DFT results

[DFT-PBEsol] Ba3SiF2 (Immm, No. 71): ΔHf = -1.9 eV per atom
[rVV10] silicon disulfide (Pa-3, No. 205): ΔHf = -0.2 eV per atom [experimental value: SiS2 (Ibam): formation enthalpy -250.6 kJ/mol (298 K)]
[MS-PBEl] Ge2H12B2N2 (P21/c), at 3 GPa: computed minimum direct band gap = 4.005 eV
[MACE-MPA-0 (machine-learned potential)] Al3PtCu4 (P2/m, No. 10) (remark: doubtful: it relaxed to a cell whose proportions differ from the given one's by over 8%): isotropic shear modulus μ (Hill approximation) = 47.09 GPa, Young's modulus (Voigt–Reuss–Hill average) = 126.5 GPa, Poisson's ratio (Hill) = 0.344, polycrystalline longitudinal sound velocity = 4.913 km/s, vt (polycrystal) = 2.399 km/s, Debye temperature (elastic) = 337.4 K
[r2SCAN+SOC] W2CoPtNi2 (P4mm, No. 99): electronic DOS in a window of about ±0.2 eV centered on the Fermi energy = 0.805 states/eV per atom, highest spin moment of any atom = 1.742 Bohr magnetons, max. abs. orbital moment on a single atom = 0.092 Bohr magnetons
[DFT-r2SCAN] BaMg2Si2O7 (C2/c, No. 15): computed E_gap = 5.4 eV
[TASK] wurtzite GaAs (P63mc), +1.5% biaxial strain in the (11-20) plane: hole conductivity effective mass (directional harmonic mean) = 0.167 m_e [experimental value: unstrained GaAs (zincblende, F-43m): hole mass 0.48 m_e (298 K)]
[r2SCAN+rVV10] Cd3PbS2Te2 (R3m, No. 160): hole conductivity effective mass (directional harmonic mean) = 0.344 m_e
[HSE06@PBE] tin disulfide, sheet, +2.4% biaxial strain in its plane: computed minimum direct band gap = 2.664 eV
[HSEsol] CrCoPt6 (P4mm, No. 99): electronic DOS in a window of about ±0.4 eV centered on the Fermi energy = 0.624 states/eV per atom, highest spin moment of any atom = 3.481 Bohr magnetons
[DFT-PBEsol] rhombohedral barium bismuthate, +1.2% shear strain between [0001] and [11-20] (remark: doubtful: the cells may differ in a second way, such as a distortion that only some of them made, so their differences needn't come from the stated change): computed minimum direct band gap = 1.160 eV
[SOGGA] Mo4Pd3Pt (Fmm2, No. 42): computed E_gap = 0.0 eV
[PET-OMAD-S (machine-learned potential)] KNbO3 (Pm-3m), +2% uniaxial strain along [001]: mean atomic volume = 13 Å³/atom [experimental value: unstrained KNbO3 (P4mm): volume 12.98 Å³/atom (diffraction)]
[DFT (LDA)] indium(I) selenide (Fmm2, No. 42), at 1.5 GPa: electronic DOS in a window of about ±0.2 eV centered on the Fermi energy = 0.343 states/eV per atom, avg. Fermi velocity vF = 7.613 10⁵ m/s
[DFT-PBEsol] BaPd2 (P6/mmm, No. 191) (remark: without LO-TO splitting): highest Γ-point phonon frequency = 215 1/cm
[MACE-MPA-0 (machine-learned potential)] MgZrSi2O7 (C2, No. 5): mean atomic volume = 12 Å³/atom